First-principles data

## ZnTe (space group P63/mmc), at 1 GPa
DFT (PBE) results
calculated energy band gap: 0.00 eV
observed: ZnTe (cubic, F-43m) at ambient pressure: band gap 2.26 eV (300 K)

## GePtS₂Se₂ (space group P3m1), (0001) in-plane biaxial strain of +3%, no out-of-plane cell relaxation
optB88-vdW results
calculated energy band gap: 0.00 eV

## PbSnSSe (space group R3m), -1.6% isotropic strain within the (0001) plane
DFT (PBEsol) results
cell parameter a: 4.120 Å
c-axis lattice parameter: 20.87 Å
density: 7.096 g/cm^3
⟨dNN⟩: 2.909 Å
smallest first-neighbour distance of selenium: 2.954 Å
largest Se–ligand distance in the first coordination shell: 3.023 Å

## Sb₂STe₂ (space group R3m)
PET-OMat-S+D3(BJ) (machine-learned potential) results
remark: without LO-TO splitting
highest Γ-point phonon frequency: 204 cm⁻¹

## CdSc₂PbO₆ (space group P6̄m2), at the lattice parameters of ZnSc₂PbO₆
HSEsol results
calculated energy band gap: 0.70 eV

## Ge₃Si₃N₈ (space group Imm2)
HSE06@PBE results
calculated direct band gap: 3.263 eV

## MgSn₂Zn₅Te₈ (space group P3m1)
HSE06@PBE results
calculated energy band gap: 1.08 eV

## Sc₃InN₄ (space group Cmmm), +2.4% isotropic strain within the (001) plane
DFT-LDA results
mean atomic volume: 11.7 Å³/atom

## wurtzite GaAs (space group P63mc), +2.4% biaxial strain in the (0001) plane
r2SCAN meta-GGA results
remark: without LO-TO splitting
highest Γ-point phonon frequency: 258 cm⁻¹
observed: GaAs (P63mc): highest zone-centre phonon 267 cm⁻¹ (nanostructure, Raman scattering at room temperature)

## Mg5S4Te (space group R3m)
PET-OMAD-S+D3(BJ) (machine-learned potential) results
bulk modulus K: 54 GPa

## WMoS₃Se (space group P3m1), -1.5% isotropic strain within the (0001) plane
DFT (PBE) results
calculated direct band gap: 1.851 eV

## GeSi6C7 (space group R3m), +1% uniaxial strain along [11-20]
AM05 results
harmonic average of the effective mass of holes over crystal directions: 0.598 m0

## CrB₄ (space group Immm), +1% isotropic strain within the (010) plane
DFT (PBEsol) results
cell parameter a: 2.859 Å
lattice parameter b: 4.698 Å
c-axis lattice parameter: 5.521 Å
density: 4.266 g/cm^3
⟨dNN⟩: 1.814 Å
smallest first-neighbour distance of boron: 1.741 Å
observed: CrB4 (Immm): a = 2.866, b = 4.744, c = 5.477 Å (diffraction, on the paper's own axes); unstrained CrB4 (Pnnm): density 4.25 g/cm³ (theoretical density)

## KZnCO₃F (space group P6̄m2)
r2SCAN meta-GGA results
mean atomic volume: 12.5 Å³/atom
observed: KZnCO3F (P-6c2): volume 13.02 Å³/atom (293 K, diffraction)

## CeLaCo₂Si₂ (space group P4mm), -0.5% isotropic strain within the (001) plane
DFT (PBEsol) results
mean atomic volume: 18.2 Å³/atom

## 4H-Ge (space group P6₃/mmc), +1% isotropic strain within the (0001) plane
DFT (PBEsol) results
mean atomic volume: 23.3 Å³/atom
observed: unstrained Ge (Fd-3m): volume 22.64 Å³/atom (298 K, diffraction)

## Li₂As₃ (space group C2/m)
PBE+D3(BJ) results
ΔHf: -0.24 eV per atom

## Cd₂Cr₄O₉F₂ (space group C2/m)
PBE+U results
mean atomic volume: 12.1 Å³/atom

## W₂S₃Se, two-dimensional (2D) nanosheet, -1.5% uniaxial strain along the shortest lattice vector
PET-OMat-S (machine-learned potential) results
energy difference ΔE with respect to the unstrained lattice: 2.683 meV per atom
uniaxial stress (tension positive): -1.949 N/m

## GeS (space group R3m)
DFT (PBEsol) results
mean atomic volume: 20.0 Å³/atom
observed: GeS (Pnma): volume 20.48 Å³/atom (diffraction)

## Cu2GaAlO4 (space group P-3m1)
DFT (PBEsol) results
total (electronic + ionic) dielectric constant: 10.0

## Cs4BiTaBr12 (space group P-3m1)
DFT (PBEsol) results
mean atomic volume: 36.6 Å³/atom

## Mn₂SeTe (space group P6̄m2), -1.6% isotropic strain within the (0001) plane
DFT (PBE) results
mean atomic volume: 20.7 Å³/atom

## Mg₂BiSbN₄ (space group I4̄m2)
DFT (PBE) results
ΔHf: -0.01 eV per atom